DFT results

Ti3TaC3 (space group Cmcm), +0.8% biaxial strain in the (010) plane | DFT-r2SCAN | V/N 12 A^3/atom
MnFe3 (space group R-3m), +2.4% uniaxial strain along [0001] | DFT-PBEsol | V/N 11 A^3/atom
monoclinic Hg₂SeTe (space group C2) | DFT-r2SCAN | V/N 33 A^3/atom
B19 PtV | DFT (LDA) | V/N 14 A^3/atom; vs observed: PtV (P4/mmm): volume 14.08 Å³/atom (diffraction)
tetragonal Ca₂HgMgP₄ (space group I4̄m2) | DFT-r2SCAN | V/N 21 A^3/atom
trigonal BGaP₂ (space group P3m1) | WC | V/N 16 A^3/atom
rhombohedral AsS₃Tl₃ (space group R3m) | LAK | V/N 30 A^3/atom; vs observed: volume 26.41 Å³/atom (diffraction)
wurtz-stannite AgCd₂GaS₄, -3% biaxial strain in the (001) plane | MACE-MPA-0 (machine-learned potential) | V/N 23 A^3/atom; vs observed: unstrained AgCd2GaS4 (Pmn21): volume 23.30 Å³/atom (293 K, diffraction)
tetragonal Au₄Ti (space group I4/m), +1% biaxial strain in the (001) plane | HSEsol | V/N 16 A^3/atom
wurtzite gallium phosphide (space group P6₃mc), at 2 GPa | DFT-r2SCAN | V/N 20 A^3/atom; vs observed: GaP (F-43m) at ambient pressure: volume 20.24 Å³/atom (diffraction)
Ca2Ni2GaSn3 (space group Cm), at 0.5 GPa | HSE12s | V/N 21 A^3/atom
monoclinic SnTe₄Y₂ (space group Cm), at 1 GPa | DFT-r2SCAN | V/N 34 A^3/atom